Computed values

crystal  space group  system  theory  remark  net magnetic moment [μB per atom]  experiment
Ni  -  (110) facet, film 18.4 angstroms in thickness  RPBE  -  0.7  -
intermetallic Fe3CoPdNi  Amm2  (010) facet, film 5.5 angstroms in thickness  r²SCAN  -  2.0  -
ordered Hf0.5Ti0.5VO4  P1  -  WC  doubtful  0.2  -
HfWFe2  P4/mmm  (110) surface, 8.5 Å film  PBEsol  doubtful  0.1  -
intermetallic MnFePtCo  P4mm  -  LDA  -  2.1  -
ordered Fe6PtSi0.5Ge0.5  I4/mmm  -  r²SCAN  -  2.0  -
CdMnSe2 (cadmium manganese selenide)  R3m  (11-20) facet, film 6.4 angstroms in thickness  PBEsol  -  1.2  -
Co  -  (111)-oriented film, thickness ~8 Å, Fe replacing the outermost Co atoms  RPBE  -  2.1  -
FeMoSi2 (iron molybdenum silicide)  P21  (100) facet, film 13.9 angstroms in thickness  PBE  -  0.3  -
intermetallic NiFe  R-3m  -  PBEsol  -  1.6  Fe0.5Ni0.5 (alloy, Fm-3m): saturation moment per atom = 1.65 μB (magnetisation)
Nb2TiVSe8 (niobium titanium vanadium selenide)  C2/m  -  PBEsol  -  0.2  -
intermetallic CoCuAl  F-43m  -  PBEsol  -  0.0  -